Calculated properties

With DFT (r2SCAN), we obtain for the neutral C vacancy (site 3 of 3) in TiHf<sub>7</sub>C<sub>8</sub> in C2/m (relative to the pure elements, supercell of 32 atoms) a defect formation energy of 1.66 eV. With rev-vdW-DF2, we obtain for MoHfGe in Pnma (remark: doubtful: it includes the strain energy of another functional's geometry) an energy of formation of -0.52 eV per atom. With r²SCAN+rVV10, we obtain for a (100) slab of AgCs<sub>3</sub>F<sub>4</sub> in Immm (10.1 Å thin film) an electron affinity of 1.39 eV. Calculations on MgAgAs-type PtLuSb with hybrid DFT (HSE06) yield a calculated widest gap near the Fermi level of 0.449 eV and a calculated gap between filled and empty levels of 0.449 eV. Calculations on GaZn<sub>2</sub>LiSe<sub>4</sub> in I-42m with DFT (r2SCAN) yield an elastic constant C44 of 35.32 GPa, a Poisson's ratio (Hill average) of 0.294, a longitudinal speed of sound in a polycrystal of 4.260 km/s, a transverse speed of sound in a polycrystal of 2.300 km/s and an elastic Debye temperature of 269.2 K. With DFT (r2SCAN), we obtain for Bi at the Mo position in MoN in P3m1 (sublattice concentration 1/18) a density of states within about 0.4 eV of the Fermi level of 0.527 states/eV per atom. With r²SCAN+D3(BJ)-ATM, we obtain for the (100) surface of KAgSe in P4/nmm (17.8 Å film) an ionization potential of 3.64 eV. With r²SCAN+D3(BJ), we obtain for an isolated sheet of Tl<sub>2</sub>O<sub>2</sub>ClBr in Pmm2 (number of layers: 1) a cleavage energy of 0.22 J/m². Calculations on the (010) surface of La2WN4 in Fddd (10.6 Å film) with MACE-MPA-0+D3(BJ) (machine-learned potential) yield a surface energy of 1.36 J/m². With r²SCAN+D3(BJ)-ATM, we obtain for the neutral W vacancy (site 2 of 2) in MoW<sub>2</sub>TaSe<sub>8</sub> in Cm (24-atom supercell) a density of states within about 0.4 eV of the Fermi level of 0.227 states/eV per atom. Calculations on Al<sub>4</sub>CoRu<sub>3</sub> in P4/mmm with optB88-vdW yield a density of states within about 0.4 eV of the Fermi level of 0.702 states/eV per atom. With r²SCAN+SOC, we obtain for Ga<sub>2</sub>ScLa in Fm-3m (remark: doubtful: it includes the strain energy of another functional's geometry) an energy of formation of -0.59 eV per atom. With PBEsol+SOC, we obtain for VNaCs<sub>2</sub>I<sub>6</sub> in P-3m1 a density of states within about 0.4 eV of the Fermi level of 0.430 states/eV per atom, a largest spin moment on one atom of 1.979 μB and a largest orbital moment on one atom, in size of 0.128 μB. Calculations on Mn at the Fe position (site 2 of 3) in NiPt<sub>4</sub>Fe<sub>3</sub> in Pmma (sublattice concentration 1/12) with r²SCAN+rVV10 yield a spin polarisation near the Fermi level of -45.90 %, a net spin moment of the cell of 48.8 μB and a largest spin moment on one atom of 4.000 μB. With MEAM (force field), we obtain for a (111) slab of Cu3Au-type Ni<sub>3</sub>Pt (8.3 Å thin film) a surface energy of 1.61 J/m². Calculations on CuAu<sub>2</sub> in Pnma with WC yield a density of states within about 0.4 eV of the Fermi level of 0.296 states/eV per atom. Calculations on S at the O position (site 7 of 8) in TiHfGe<sub>2</sub>O<sub>8</sub> in Pm (sublattice concentration 1/32) with DFT (LDA) (remark: doubtful: it includes the strain energy of another functional's geometry) yield a substitution energy of 3.44 eV. Calculations on an isolated sheet of Sc<sub>2</sub>S<sub>2</sub>BrI in Pmm2 (number of layers: 1) with r²SCAN+rVV10 (remark: doubtful: it includes the strain energy of another functional's geometry) yield an energy of formation of -2.10 eV per atom. With SCAN+rVV10, we obtain for a (100) slab of AuWTa in P4/nmm (4.9 Å thin film) (remark: doubtful: it includes the strain energy of another functional's geometry) a surface energy of 2.93 J/m². Calculations on Mn at the vanadium position in CuPd<sub>2</sub>V in Fmmm (sublattice concentration 1/8) with DFT-PBEsol yield a substitution energy of 0.22 eV. With DFT (r2SCAN), we obtain for a (110) slab of PtTa in Cmcm (10.8 Å thin film) a density of states within about 0.2 eV of the Fermi level of 0.858 states/eV per atom. With DFT (LDA), we obtain for ZnY<sub>4</sub>Se<sub>3</sub> in I4/mmm a density of states within about 0.4 eV of the Fermi level of 0.521 states/eV per atom. Calculations on a (010) slab of Al<sub>5</sub>CuPtSr in Imm2 (14.6 Å thin film) with DFT-PBEsol yield a surface energy of 1.34 J/m². With EAM (force field), we obtain for a (10-10) slab of Co<sub>4</sub>WTa in P-3m1 (4.0 Å thin film) a surface energy of 2.44 J/m². With DFT-PBEsol, we obtain for AgCuTl2Cl6 in I4/mmm a density of states within about 0.4 eV of the Fermi level of 0.225 states/eV per atom. With r²SCAN+SOC, we obtain for a (10-10) slab of Sn<sub>2</sub>Ga<sub>3</sub>PtCa<sub>3</sub> in P-62m (6.2 Å thin film) a density of states within about 0.2 eV of the Fermi level of 0.710 states/eV per atom. With DFT (r2SCAN), we obtain for vanadium at the Sn position in chalcopyrite-type SnZnSb<sub>2</sub> (sublattice concentration 1/8) (remark: doubtful: the moment doesn't fit the electron count, so bands are partly filled on this k-mesh) a calculated widest gap near the Fermi level of 0.470 eV and a calculated gap between filled and empty levels of 0.000 eV. Measurements on undoped SnZnSb2 (I-42d) find a band gap of 0.4 eV. With mBEEF, we obtain for a neutral C interstitial in SnLaMg in P6<sub>3</sub>/mmc (36-atom supercell) a density of states within about 0.4 eV of the Fermi level of 0.484 states/eV per atom. Calculations on the (010) surface of Hf3TaNb2C6 in C2/m (9.6 Å film) with HSE12s yield a density of states within about 0.2 eV of the Fermi level of 0.292 states/eV per atom. With DFT-PBEsol, we obtain for InAl<sub>3</sub>Au<sub>4</sub>Ti<sub>4</sub> in Imm2 a shear modulus (Hill average) of 58.26 GPa, a Young's modulus (Hill average) of 153.6 GPa, a highest zone-centre vibration of the computed cell of 340.6 cm⁻¹, an energy of mixing from TiAuAl and TiAuIn in the P63/mmc structure of 6.847 meV/atom, a Poisson's ratio (Hill average) of 0.318 and a longitudinal speed of sound in a polycrystal of 4.701 km/s. Calculations on RuTaO<sub>4</sub> in I4<sub>1</sub>md with MACE-MPA-0 (machine-learned potential) yield an elastic constant C44 of 78.75 GPa, a Poisson's ratio (Hill average) of 0.341, a longitudinal speed of sound in a polycrystal of 6.499 km/s, a transverse speed of sound in a polycrystal of 3.190 km/s and an elastic Debye temperature of 472.8 K. Calculations on La4Po3Te in Pm-3m with DFT (r2SCAN) yield a volume of 36.1 Å³ per atom.